Simulation summary

[vdW-DF3-opt1] zirconium diboride, (10-11) film, t ≈ 13 Å, outermost Zr atoms replaced with Ta: electronic density of states near the Fermi level (within about 0.2 eV) = 0.168 states/eV per atom
[WC] Sc4STe5 (P-1), As_Te (site 1 of 3), 1 out of 15 (remark: doubtful: it includes the strain energy of another functional's geometry): energy of substitution = 0.66 eV
[PET-MAD-S 1.6 (machine-learned potential)] TaIr2Cu (I4/mmm): formation energy per atom = -0.50 eV per atom
[HSE06] LaYRu2Si2 (P4mm): elastic tensor component C33 = 86.76 GPa, elastic tensor component C44 = 40.13 GPa, Voigt-Reuss-Hill Poisson ratio ν_VRH = 0.238
[HSE06] RuCoNi (I4mm), Pt_Ni, 1 out of 9 (remark: doubtful: the result may owe much to the strain of another method's geometry): electronic density of states near the Fermi level (within about 0.4 eV) = 0.394 states/eV per atom, spin polarisation near the Fermi level = -5.71 %, net μ_spin per cell = 38.96 μ_B, maximum local spin moment = 2.228 μ_B
[r2SCAN+D3(BJ)-ATM] Sr3Cd2P4 (C2/m), Ge_P (8-fold site), 1 out of 16 (remark: doubtful: the moment doesn't fit the electron count, so bands are partly filled on this k-mesh): net μ_spin per cell = 0.555 μ_B, maximum local spin moment = 0.092 μ_B
[WC] YSi3 (I4/mmm): electronic density of states near the Fermi level (within about 0.4 eV) = 0.384 states/eV per atom
[LDA] Ge3Si (P3m1), B_Si (site 1 of 4), 1 out of 12 (remark: doubtful: it includes the strain energy of another functional's geometry): energy of substitution = 0.98 eV
[r²SCAN] AcBr2I (Cmcm): effective mass of electrons = 0.62 m₀
[GGA-PBEsol] Al2Ti2GeO9 (C2/m), neutral O_i, relative to the pure elements, supercell of 56 atoms (remark: doubtful: the cell isn't fully relaxed): energy of formation = 1.27 eV
[r²SCAN] Mg2Cd3Te5 (100) (C2), 5.1 Å slab: electron affinity = 3.96 eV
[HSE06] perovskite SrIrO3 (100), 8.4 Å slab: calculated band gap = 0.00 eV; vs measured: bulk SrIrO3 (Pnma): band gap 0 eV (a metal, no gap)